DFT results

SnWO5 in Cm | PET-OMat-S (machine-learned potential) | cell volume per atom: 13.3 Å³ per atom
rock-salt CrN | GGA-PBEsol (remark: not the ground state) | cell volume per atom: 8.3 Å³ per atom; vs expt.: volume = 8.92 Å³/atom (diffraction)
Li2Co2Ge2O7 in Ama2, orthorhombic | PBE+U | cell volume per atom: 13.8 Å³ per atom
zinc-blende GaSb | optB88-vdW | cell volume per atom: 30.5 Å³ per atom
InB5N2Sb4 in P3m1, trigonal | r²SCAN | cell volume per atom: 16.1 Å³ per atom
Na2PdI6 in I4/mmm, tetragonal | r2SCAN+rVV10 | cell volume per atom: 35.9 Å³ per atom
Sn2GeTe3 in P-3m1 | GGA-PBE | cell volume per atom: 31.4 Å³ per atom
Ti in P6/mmm | SCAN | cell volume per atom: 16.9 Å³ per atom; vs expt.: Ti (P63/mmc): volume = 17.66 Å³/atom (diffraction)
CaCdSn6S8 in P-42m, tetragonal | MACE-MPA-0 (machine-learned potential) | cell volume per atom: 32.5 Å³ per atom
ScZr3Al12 in P4mm, tetragonal | r²SCAN | cell volume per atom: 17.3 Å³ per atom
Y2CoGa8 in P4/mmm, tetragonal | MACE-MPA-0 (machine-learned potential) | cell volume per atom: 18.3 Å³ per atom
TiVO4 in I-4m2, tetragonal | GGA-PBE | cell volume per atom: 11.3 Å³ per atom